{"compound": "Ni₃CoFe₂", "space_group": "P3̄m1, no. 164", "method": "MACE-MPA-0 (machine-learned potential)", "volume [Å³ per atom]": 11}
{"compound": "Mn₂CaNP", "space_group": "Cmcm, no. 63", "method": "PET-OMat-S (machine-learned potential)", "volume [Å³ per atom]": 13}
{"compound": "ordered Sn₀.₅Ge₀.₅Te₂", "space_group": "I4̄, no. 82", "method": "PBEsol+D3", "volume [Å³ per atom]": 33}
{"compound": "Pt₃Fe", "space_group": "P6₃/mmc, no. 194", "method": "r²SCAN", "volume [Å³ per atom]": 15, "observed": "Pt3Fe (Pm-3m): volume = 14.42 Å³/atom (diffraction)"}
{"compound": "MgBi2O6", "space_group": "P42/mnm", "method": "HSE", "volume [Å³ per atom]": 13}
{"compound": "Ga₃Al₃AgSr", "space_group": "P4mm, no. 99", "method": "HSE12s", "volume [Å³ per atom]": 21}
{"compound": "ZnRu₅Ta₄", "space_group": "P4/mmm, no. 123", "method": "PET-OMat-S (machine-learned potential)", "volume [Å³ per atom]": 16}
{"compound": "A15 AuTa₃", "space_group": "Pm3̄n, no. 223", "method": "r²SCAN", "volume [Å³ per atom]": 18, "observed": "volume = 17.78 Å³/atom (diffraction)"}
{"compound": "Rh₄CoSrP₂", "space_group": "Immm, no. 71", "method": "PET-OMat-S (machine-learned potential)", "volume [Å³ per atom]": 15}
{"compound": "Ga₃Au₃Ag", "space_group": "Fmm2, no. 42", "method": "r²SCAN", "volume [Å³ per atom]": 17}
{"compound": "Co₂CdMgLi₄N₄", "space_group": "Pm, no. 6", "method": "r²SCAN+rVV10", "remark": "not the ground state", "volume [Å³ per atom]": 10}
{"compound": "Li₂RbBr₃", "space_group": "Immm, no. 71", "method": "r²SCAN", "volume [Å³ per atom]": 28}